Pb(OH)Cl (Pnma): theory against experiment

Highest zone-center phonon (calculated without LO-TO splitting)
- calculated, r2SCAN: 3750 cm⁻¹
- measured: 3506 cm⁻¹ (Raman microscopy)

Formation energy
- calculated, r²SCANh: -1.286 eV/atom
- calculated, r2SCAN: -1.289 eV/atom
- calculated, r²SCAN+rVV10: -1.331 eV/atom
- measured: -110.1 kcal/mol, or -1.194 eV/atom (formation enthalpy, laurionite)

Volume
- calculated, LDA: 16.06 Å³/atom
- calculated, r²SCANh: 17.57 Å³/atom
- calculated, rev-vdW-DF2: 17.38 Å³/atom
- calculated, r2SCAN: 17.61 Å³/atom
- calculated, r²SCAN+rVV10: 17.11 Å³/atom
- measured: 17.33 Å³/atom (diffraction)

Density
- calculated, r²SCANh: 6.14 g/cm³
- calculated, rev-vdW-DF2: 6.202 g/cm³
- calculated, r2SCAN: 6.12 g/cm³
- calculated, r²SCAN+rVV10: 6.3 g/cm³
- measured: 6.24 g/cm³ (laurionite)
- measured: 6.14 g/cm³ (laurionite, calculated from X-ray cell)